DFT results

Formula; Symmetry; Case; experiment; Theory; Remark; Result
GeI₂; P6₃mc; -; -; r2SCAN+rVV10; -; hole effective mass mh* harmonically averaged over directions 1.340 m₀
C₆Br₆; P2₁/c; (100)-plane biaxial strain: -0.75%; -; r2SCAN+D3(BJ)-ATM+SOC; -; hole effective mass mh* harmonically averaged over directions 2.314 m₀
Sb2OS2; C2/m; -; -; DFT (LDA); -; hole effective mass mh* harmonically averaged over directions 1.579 m₀
α-quartz SiO₂; P3₂21; -; -; DFT-HSE06; doubtful; hole effective mass mh* harmonically averaged over directions 3.485 m₀
Sn₂H₇N₃O₂; P1̄; -; -; HSE06+D3(BJ); doubtful; hole effective mass mh* harmonically averaged over directions 1.436 m₀
ScGaB₂N₄; I4̄m2; -; -; optB88-vdW; doubtful: the gap is so narrow that the bands may be inverted; hole effective mass mh* harmonically averaged over directions 0.592 m₀
CCl₂F₃I; Cmce; under uniaxial strain of -1.2% in the [001] direction; -; r2SCAN+D3(BJ)-ATM; -; "hole effective mass mh* harmonically averaged over directions 1.413 m₀; strain energy 0.082 meV atom⁻¹; σ_uniaxial (tensile > 0) -0.096 GPa"
C₃H₆N₁₀O₃; P1; at p = 4 GPa; -; mBEEF; -; hole effective mass mh* harmonically averaged over directions 1.892 m₀
C₂₆H₁₂Se₈; P1̄; -; -; mBEEF; -; hole effective mass mh* harmonically averaged over directions 2.167 m₀
CdSnO3; R32; -; -; DFT-r2SCAN; doubtful; hole effective mass mh* harmonically averaged over directions 1.634 m₀
SnCd₃Se₄; I4̄2m; -; -; DFT-r2SCAN; -; hole effective mass mh* harmonically averaged over directions 0.767 m₀
LiBiO3; R3c; on the lattice of LiNbO3; -; DFT (LDA); -; hole effective mass mh* harmonically averaged over directions 1.683 m₀
Zr₂BiNaO₆; C2/m; -; -; mBJ; -; hole effective mass mh* harmonically averaged over directions 1.691 m₀
InS; Pnnm; +1.5% [010]/[001] shear strain; -; GLLB-SC; -; hole effective mass mh* harmonically averaged over directions 0.608 m₀
ZrS₃; P2₁/m; under uniaxial strain of -0.75% in the [001] direction; unstrained ZrS3 (P21/m): hole mass = 0.87 m_e (along b, nano-ARPES); GFN1-xTB (tight binding); doubtful: it relaxed to a cell whose proportions differ from the given one's by over 8%; "hole effective mass mh* harmonically averaged over directions 1.391 m₀; strain energy 0.180 meV atom⁻¹; σ_uniaxial (tensile > 0) -0.413 GPa"
LaLiTe₂; R3̄m; -; -; DFT-PBEsol; -; "hole effective mass mh* harmonically averaged over directions 0.595 m₀; shear modulus (VRH average) 16.82 GPa; isotropic Young's modulus in the Voigt–Reuss–Hill (VRH) scheme 43.18 GPa; C11 61.98 GPa; C12 21.55 GPa"
Tl2Rb2TeSe; C2/c; -; -; DFT-r2SCAN; -; hole effective mass mh* harmonically averaged over directions 0.850 m₀
ZrTiO4; P-421m; +2% uniaxial strain along [001]; -; DFT (LDA); -; "hole effective mass mh* harmonically averaged over directions 2.075 m₀; strain energy 5.213 meV atom⁻¹; σ_uniaxial (tensile > 0) 7.475 GPa"
fcc Ar; Fm3̄m; -; -; SCAN; doubtful; hole effective mass mh* harmonically averaged over directions 3.502 m₀
Sc₄SiO₈; C2/m; -; -; DFT-r2SCAN; -; hole effective mass mh* harmonically averaged over directions 1.958 m₀
ScAgSe₂; P3m1; -; -; DFT-PBEsol; -; "hole effective mass mh* harmonically averaged over directions 0.306 m₀; shear modulus (VRH average) 17.03 GPa; isotropic Young's modulus in the Voigt–Reuss–Hill (VRH) scheme 47.17 GPa; C11 93.40 GPa; C12 47.08 GPa"
Sc₃BN₄; Imm2; -; -; SCAN; -; hole effective mass mh* harmonically averaged over directions 0.759 m₀
Al₃Ga₂AsSb₄; Cm; under uniaxial strain of -2% in the [010] direction; -; mBJ; -; hole effective mass mh* harmonically averaged over directions 0.200 m₀
Ba₂SH₂; I4/mmm; -; -; LAK; doubtful; hole effective mass mh* harmonically averaged over directions 2.357 m₀